DFT results

According to WC, C₆HfMoSi₄ (Pmm2, orthorhombic) has a computed energy gap of 0.00 eV.

At the GGA-PBEsol level, intermetallic HfTaIn₄ (P4/mmm, tetragonal) (biaxially strained by -1% in the (001) plane) shows a computed energy gap of 0.00 eV.

According to HSE, SrNiSeO6 (P312) has a computed energy gap of 3.10 eV.

According to HSE, intermetallic ZrAgAl (P-6m2, hexagonal) has a computed energy gap of 0.00 eV.

According to evGW0@r2SCAN, potassium tantalum nitride (KTaN₂) (I-42d, tetragonal) has a computed energy gap of 3.76 eV. In experiments on KTaN2 (Pbca), the band gap is 2.5 eV (powder, diffuse reflectance).

According to HISS, intermetallic HfSn₂ (I4/mmm, tetragonal) has a computed energy gap of 0.00 eV.

According to HSEsol, delafossite YCuO2 (R-3m) has a computed energy gap of 3.91 eV. In experiments on YCuO2 (phase not stated), the optical gap is 3.5 eV.

At the HISS+SOC level, As₂Bi₅In₇ (R3m, rhombohedral) (at the lattice parameters of In₇As₂Sb₅) shows a computed energy gap of 0.00 eV.

At the DD-r2SCANH level, scandium gallium nitride (Sc₂GaN₃) (C2/m, monoclinic) shows a computed energy gap of 1.72 eV.

At the PBE0 level, SrAg2S2 (I4/mmm) shows a computed energy gap of 2.21 eV.

According to DD-r2SCANH, ordered Mg₀.₅Hg₀.₅S (P3m1, trigonal) has a computed energy gap of 2.00 eV.

At the HSE level, strontium magnesium telluride (SrMgTe₂) (R-3m, rhombohedral) (at the lattice parameters of CaMgTe₂) shows a computed energy gap of 2.23 eV.

At the PBEsol+DMFT level, Mn3FeNi2 (P4/mmm) (-3% biaxial strain in the (110) plane) shows a computed energy gap of 0.00 eV.

According to mBEEF, intermetallic Mg₂ZrPt₃ (P4/mmm, tetragonal) (at the lattice parameters of Mg₂TaPt₃) has a computed energy gap of 0.00 eV.

According to GGA-PBEsol, Mg4ZnCd3Al4 (P-43m) has a computed energy gap of 0.00 eV.

According to HSE, strontium silicide (SrSi₂) (P4/nmm, tetragonal) has a computed energy gap of 0.00 eV. When SrSi2 (P4332) is measured, the band gap is 0.04 eV (polycrystal, electrical transport).

At the HSE level, intermetallic BaPdBi₂ (Cmcm, orthorhombic) shows a computed energy gap of 0.00 eV.

At the mBEEF level, yttrium hafnium nitride (YHf₂N₃) (P-3m1, trigonal) shows a computed energy gap of 0.00 eV.

According to r²SCAN, intermetallic MgTiGa₂ (P4/mmm, tetragonal) (+1.6% strain along [001], no Poisson relaxation) has a computed energy gap of 0.00 eV.

At the AM05 level, intermetallic Cr₁₀MnCu (C2/m, monoclinic) shows a computed energy gap of 0.00 eV.

At the r2SCAN+SOC level, tin zinc selenide (SnZn₄Se₅) (Imm2, orthorhombic) shows a computed energy gap of 1.12 eV.

According to HSE, intermetallic MnFeZn₄ (P4/mmm, tetragonal) (+1.6% strain along [100], no Poisson relaxation) has a computed energy gap of 0.00 eV.

According to DFT-LDA, CSi3 (P3m1) has a computed energy gap of 0.00 eV.

At the HSE level, CoPtBr6 (R-3) shows a computed energy gap of 1.91 eV.